Calculated properties

Ge5SnS5Te (space group P3m1), -2.4% biaxial strain in the (0001) plane by rVV10 -> cell length a 3.749 Å, unit cell dimension c 24.30 Å, density 4.322 g/cc, mean nearest-neighbour distance 2.598 Å, shortest bond length from Sn to its first coordination sphere 2.931 Å, maximum distance from Sn to its first-shell neighbors 2.931 Å
hexagonal CaO (burnt lime) (space group P6_3/mmc), under biaxial strain of -0.75% in the (0001) plane by DFT-r2SCAN -> cell length a 3.282 Å, unit cell dimension c 5.812 Å, density 3.434 g/cc, mean nearest-neighbour distance 2.388 Å, shortest bond length from Ca to its first coordination sphere 2.388 Å, maximum distance from Ca to its first-shell neighbors 2.388 Å [experimental value: unstrained CaO (Fm-3m): density = 3.4 g/cm³ (298 K)]
In2Al3N5 (space group R3m), -1% biaxial strain in the (0001) plane by DFT-r2SCAN -> cell length a 3.224 Å, unit cell dimension c 40.70 Å, density 5.178 g/cc, mean nearest-neighbour distance 1.924 Å, shortest bond length from In to its first coordination sphere 2.082 Å, maximum distance from In to its first-shell neighbors 2.174 Å
tetragonal AlBAs2 (space group P-4m2), under biaxial strain of +1.5% in the (001) plane by DFT-HSE06 -> cell length a 3.707 Å, unit cell dimension c 10.66 Å, density 4.254 g/cc, mean nearest-neighbour distance 2.256 Å, shortest bond length from B to its first coordination sphere 2.173 Å, maximum distance from B to its first-shell neighbors 2.174 Å
ilmenite-type zinc metagermanate by DFT-r2SCAN -> cell length a 4.966 Å, unit cell dimension c 13.85 Å, density 6.264 g/cc, mean nearest-neighbour distance 1.896 Å, shortest bond length from Zn to its first coordination sphere 1.993 Å, maximum distance from Zn to its first-shell neighbors 1.993 Å [experimental value: a = 4.957, c = 13.86 Å (ilmenite type, high-pressure phase)]
monoclinic Lu-Hf-Pd compound Lu3HfPd4 (space group Cm), uniaxial strain ε = -0.8% along [001] by DFT-r2SCAN -> cell length a 7.056 Å, lattice constant b 9.038 Å, unit cell dimension c 5.330 Å, density 11.66 g/cc, mean nearest-neighbour distance 2.758 Å, shortest bond length from Lu to its first coordination sphere 2.750 Å
trigonal InSbCl6 (space group P312) by r2SCAN+D3(BJ) -> cell length a 6.601 Å, unit cell dimension c 6.031 Å, density 3.278 g/cc, mean nearest-neighbour distance 2.552 Å
trigonal Sn2PbSi (tin lead silicide) (space group P3m1) by DFT-r2SCAN -> cell length a 4.490 Å, unit cell dimension c 14.91 Å, density 6.030 g/cc, mean nearest-neighbour distance 2.685 Å, shortest bond length from Pb to its first coordination sphere 2.737 Å, maximum distance from Pb to its first-shell neighbors 2.910 Å
rhombohedral CuAlSn2O6 (copper aluminum tin oxide) (space group R3), under 8 GPa by DFT-r2SCAN -> cell length a 5.204 Å, unit cell dimension c 13.35 Å, density 6.747 g/cc, mean nearest-neighbour distance 1.944 Å
orthorhombic ordered Al0.75Ga0.25P0.5As0.5 (space group Amm2) by DFT-r2SCAN -> cell length a 3.942 Å, lattice constant b 7.881 Å, unit cell dimension c 11.14 Å, density 3.478 g/cc, mean nearest-neighbour distance 2.399 Å, shortest bond length from P to its first coordination sphere 2.384 Å
trigonal Ti2Sn3S7Se3 (space group P3m1) by rVV10 -> cell length a 3.678 Å, unit cell dimension c 29.55 Å, density 4.382 g/cc, mean nearest-neighbour distance 2.581 Å
La2Ni2Al (space group Immm) by DFT-r2SCAN -> cell length a 4.337 Å, lattice constant b 5.542 Å, unit cell dimension c 8.675 Å, density 6.724 g/cc, mean nearest-neighbour distance 2.722 Å
rhombohedral ordered Rb0.8K0.2H (space group R-3m) by DFT-r2SCAN -> cell length a 4.194 Å, unit cell dimension c 51.48 Å, density 2.452 g/cc, mean nearest-neighbour distance 2.958 Å
tetragonal ordered Cd0.5Hg0.5Te (space group P-4m2), under 8 GPa by DFT-HSE06 -> cell length a 4.437 Å, unit cell dimension c 12.46 Å, density 7.692 g/cc, mean nearest-neighbour distance 2.709 Å, average nearest-neighbor distance at the 4-coordinate Te site 2.711 Å
trigonal ordered Cd0.25Zn0.75S0.75Se0.25 (space group P3m1) by DFT-r2SCAN -> cell length a 3.934 Å, unit cell dimension c 12.98 Å, density 4.618 g/cc, mean nearest-neighbour distance 2.376 Å
orthorhombic Ga2Al5P7 (gallium aluminum phosphide) (space group Imm2) by DFT-HSE06 -> cell length a 3.872 Å, lattice constant b 27.09 Å, unit cell dimension c 5.472 Å, density 2.842 g/cc, mean nearest-neighbour distance 2.369 Å, mean nearest-neighbour (NN) distance of aluminum for a coordination number of 4 2.370 Å
trigonal B3P2Sb (space group P3m1) by DFT-r2SCAN -> cell length a 3.383 Å, unit cell dimension c 8.321 Å, density 4.353 g/cc, mean nearest-neighbour distance 1.994 Å, shortest bond length from Sb to its first coordination sphere 2.150 Å, maximum distance from Sb to its first-shell neighbors 2.296 Å
tetragonal Ru-Pt-Ni-Al compound RuPtNiAl3 (space group P4mm) by DFT-r2SCAN -> cell length a 3.031 Å, unit cell dimension c 8.572 Å, density 9.186 g/cc, mean nearest-neighbour distance 2.544 Å, mean nearest-neighbour (NN) distance of platinum for a coordination number of 14 2.787 Å
WNi4 (space group I4/m) by DFT-r2SCAN -> cell length a 5.684 Å, unit cell dimension c 3.515 Å, density 12.24 g/cc, mean nearest-neighbour distance 2.509 Å, shortest bond length from Ni to its first coordination sphere 2.507 Å, maximum distance from Ni to its first-shell neighbors 2.549 Å [experimental value: a = 5.73, c = 3.55 Å (body-centred tetragonal)]
monoclinic Ag2SnPbBr6 (silver tin lead bromide) (space group Cm), under biaxial strain of +1% in the (001) plane by DFT-r2SCAN -> cell length a 12.16 Å, lattice constant b 8.986 Å, unit cell dimension c 7.847 Å, density 4.560 g/cc, mean nearest-neighbour distance 2.741 Å, shortest bond length from Br to its first coordination sphere 2.639 Å
GaBr2I (space group P63/mmc) by DFT-r2SCAN -> cell length a 4.681 Å, unit cell dimension c 17.24 Å, density 3.618 g/cc, mean nearest-neighbour distance 2.828 Å
rhombohedral Zr3N2 (zirconium nitride) (space group R-3m), uniaxial strain ε = +2.4% along [1-100] by DFT-r2SCAN -> cell length a 3.320 Å, unit cell dimension c 23.52 Å, density 6.793 g/cc, mean nearest-neighbour distance 2.294 Å, shortest bond length from N to its first coordination sphere 2.294 Å, maximum distance from N to its first-shell neighbors 2.339 Å
GaAlAsSb (space group Pmc21) by DFT-r2SCAN -> cell length a 4.173 Å, lattice constant b 7.218 Å, unit cell dimension c 6.876 Å, density 4.705 g/cc, mean nearest-neighbour distance 2.516 Å
trigonal Y-Sc-Cu-Ga compound YScCu2Ga2 (space group P-3m1) by DFT-r2SCAN -> cell length a 4.258 Å, unit cell dimension c 6.790 Å, density 6.235 g/cc, mean nearest-neighbour distance 2.632 Å, shortest bond length from Ga to its first coordination sphere 2.459 Å, maximum distance from Ga to its first-shell neighbors 2.459 Å
monoclinic CaAl2O4 (calcium monoaluminate) (space group P2_1/m), uniaxial strain ε = -1.2% along [100] by DFT-r2SCAN -> cell length a 5.493 Å, lattice constant b 3.776 Å, unit cell dimension c 7.050 Å, density 3.660 g/cc, mean nearest-neighbour distance 1.937 Å, shortest bond length from O to its first coordination sphere 1.867 Å [experimental value: CaAl2O4 (P21/m): a = 5.556, b = 3.763, c = 7.056 Å (on the paper's own axes); unstrained CaAl2O4 (orthorhombic): density = 2.98 g/cm³ (single crystal)]
tetragonal ordered FrNaTe0.75Se0.25 (space group I4mm), uniaxial strain ε = +3% along [110] by DFT-HSE06 -> cell length a 7.605 Å, unit cell dimension c 16.95 Å, density 4.900 g/cc, mean nearest-neighbour distance 3.339 Å, shortest bond length from Te to its first coordination sphere 3.144 Å, maximum distance from Te to its first-shell neighbors 3.239 Å
monoclinic Hg3STe2 (space group C2) by DFT-HSE06 (remark: doubtful: two programs disagree under PBEsol) -> cell length a 7.848 Å, mean nearest-neighbour (NN) distance of sulfur for a coordination number of 2 2.373 Å
monoclinic MgSnP2O8 (space group C2/m), under biaxial strain of -1% in the (100) plane by DFT-r2SCAN -> cell length a 7.967 Å, lattice constant b 5.213 Å, unit cell dimension c 6.492 Å, density 4.102 g/cc, mean nearest-neighbour distance 1.605 Å, shortest bond length from Mg to its first coordination sphere 1.967 Å
orthorhombic ordered AlAs0.6Sb0.4 (space group Imm2), under biaxial strain of +2% in the (001) plane by DFT-r2SCAN -> cell length a 4.240 Å, lattice constant b 21.26 Å, unit cell dimension c 5.741 Å, density 3.871 g/cc, mean nearest-neighbour distance 2.514 Å, shortest bond length from Al to its first coordination sphere 2.480 Å
LaYCN2O2 (space group P3m1) by DFT-HSE06 -> cell length a 3.855 Å, unit cell dimension c 8.277 Å, density 4.674 g/cc, mean nearest-neighbour distance 1.827 Å, shortest bond length from N to its first coordination sphere 1.222 Å, maximum distance from N to its first-shell neighbors 1.225 Å
monoclinic SiO2 (silicon(IV) oxide) (space group C2), under biaxial strain of -0.8% in the (010) plane by DFT-HSE06 -> cell length a 5.062 Å, lattice constant b 8.730 Å, unit cell dimension c 8.298 Å, density 2.177 g/cc, mean nearest-neighbour distance 1.607 Å, shortest bond length from Si to its first coordination sphere 1.605 Å [experimental value: unstrained SiO2 (amorphous): density = 2.27 g/cm³ (300 K)]
tetragonal BeZnTe2 (beryllium zinc telluride) (space group P-4m2), uniaxial strain ε = -0.8% along [110] by DFT-r2SCAN -> cell length a 4.141 Å, unit cell dimension c 5.941 Å, density 5.372 g/cc, mean nearest-neighbour distance 2.515 Å, shortest bond length from Te to its first coordination sphere 2.480 Å, maximum distance from Te to its first-shell neighbors 2.620 Å